We ran PBEsol on the (100) ordered SrZr0.5Ti0.5O3 surface [I4/m, #87] (film 11.4 angstroms in thickness) and found that its computed smallest direct gap is 2.900 eV.
We ran HSE06@PBE on the (100) surface of rutile HfO2 [P42/mnm] (4.9 Å film) and found that its computed smallest direct gap is 5.954 eV. When bulk HfO2 (phase not stated) is measured, the smallest direct gap is 5.9 eV.
We ran HSE06@PBE on BiSi2TaO8 [I-4m2] and found that its computed smallest direct gap is 3.120 eV.
When the (010) surface of RbO [Immm] (11.9 Å film) is calculated with HSE06@PBE, the computed smallest direct gap is 2.679 eV.
When an ultrathin sheet of SnPtS2Se2 [C2/m, #12] (1 monolayer) is calculated with HSE06@PBE, the computed smallest direct gap is 1.778 eV.
We ran PBEsol on the (11-20) CdSiNSb surface [P3m1, #156] (film 9.8 angstroms in thickness) and found that its computed smallest direct gap is 0.682 eV.
When a sheet of In3Ga3Se2Te4 [Cm] (2 layers) is calculated with LDA, the computed smallest direct gap is 0.954 eV.
We ran PBEsol on Mg2SnO4 [Pbam] and found that its computed smallest direct gap is 2.894 eV.
When the (110) surface of zinc-blende CdTe [F-43m] (7.0 Å film) is calculated with HSE06, the computed smallest direct gap is 2.208 eV. Experiment gives bulk CdTe (F-43m) a band gap of 1.44 eV.
We ran HSE06 on ordered In0.5Al0.5N [I-42d, #122] and found that its computed smallest direct gap is 2.580 eV. Experimentally, In0.5Al0.5N (alloy, wurtzite, P63mc) has an optical gap of 2.56 eV (film, sputtered on sapphire, degenerate n-type 10^20-10^21 cm-3, Burstein-Moss shifted).
We ran PBEsol+D3 on the (110) surface of zinc-blende AlAs [F-43m] (8.1 Å film) and found that its computed smallest direct gap is 1.651 eV. Experiment gives bulk AlAs (zincblende, F-43m) a smallest direct gap of 3.02 eV (300 K).
We ran HSE06@PBE on a sheet of CdZnCl4 [C2/m] (2 layers) and found that its computed smallest direct gap is 5.213 eV.
When the (100) alpha-PbO2-type tin(IV) oxide surface (film 9.6 angstroms in thickness) is calculated with HSE06@PBE, the computed smallest direct gap is 2.595 eV. As measured, SnO2 (Pbcn) has a band gap of 3.79 eV (film, (100) face, optical transmittance).
When the (11-20) ordered Hg0.8Cd0.2Se0.2Te0.8 surface [R3m, #160] (film 9.1 angstroms in thickness) is calculated with r2SCAN0, the computed smallest direct gap is 2.173 eV.
We ran r2SCAN+D3(BJ) on an ultrathin sheet of HgI2-type zinc(II) chloride (2 layers thick) and found that its computed smallest direct gap is 4.692 eV.
When a thin film exposing the (110) face of cadmium monoxide (≈9 Å thick, Cd → Mg substitution at the outermost Cd sites) is calculated with HSE06@PBE, the computed smallest direct gap is 2.137 eV.
When the (11-20) rhombohedral germanium(II) telluride surface (film 6.2 angstroms in thickness) is calculated with PW91, the computed smallest direct gap is 0.615 eV.
When CaC2-type barium dioxide is calculated with r2SCAN, the computed smallest direct gap is 2.693 eV.
When the (11-20) surface of GaAl2P3 [P3m1] (5.8 Å film) is calculated with HSE06@PBE, the computed smallest direct gap is 1.282 eV.
We ran LDA on the (010) GeSiN2O surface [Cc, #9] (film 11.3 angstroms in thickness) and found that its computed smallest direct gap is 2.477 eV.
We ran HSE06@PBE on the (11-20) CuPt-ordered GaP0.5As0.5 surface [R3m, #160] (film 7.8 angstroms in thickness) and found that its computed smallest direct gap is 2.338 eV. Measurements on GaP0.5As0.5 (alloy, F-43m) find a smallest direct gap of 2.04 eV (polycrystal, 1e+17 carriers per cm³, 300 K, electroreflectance).
When the (11-20) ordered In0.8Al0.2P0.6As0.4 surface [R3m, #160] (film 8.4 angstroms in thickness) is calculated with HSE06, the computed smallest direct gap is 1.889 eV.
We ran HSE06 on SrPbZrTiO6 [I-4, #82] and found that its computed smallest direct gap is 3.931 eV.
We ran HSE06 on the (11-20) AgCuCl2 surface [P3m1, #156] (film 7.9 angstroms in thickness) and found that its computed smallest direct gap is 2.909 eV.
We ran LAK on InGaAlAs3 [P3m1, #156] and found that its computed smallest direct gap is 1.017 eV.
We ran HSE06 on the (100) surface of In3PAsSb [Imm2] (8.7 Å film) and found that its computed smallest direct gap is 1.266 eV.
We ran rev-vdW-DF2 on the (11-20) rhombohedral tetraaluminium tricarbide surface (film 5.0 angstroms in thickness) and found that its computed smallest direct gap is 0.429 eV.
When an ultrathin sheet of ordered Hf0.5Zr0.5S2 [C2/m, #12] (2 layers thick) is calculated with HSE06, the computed smallest direct gap is 1.849 eV.
When MoSnSi [P3_212, #153] is calculated with HSE03, the computed smallest direct gap is 0.748 eV.
We ran r2SCAN+rVV10 on an ultrathin sheet of ordered InTe0.5Se0.5 [R3m, #160] (3 layers thick) and found that its computed smallest direct gap is 0.963 eV.
When the (101) ordered Mg2Si0.5Ge0.5 surface [P4/mmm, #123] (film 7.2 angstroms in thickness) is calculated with HSE03, the computed smallest direct gap is 0.998 eV.
We ran HSE06@PBE on the (110) ordered Sn0.25Si0.25Ge0.5 surface [I-42d, #122] (H-terminated 6.2 Å slab) and found that its computed smallest direct gap is 2.033 eV.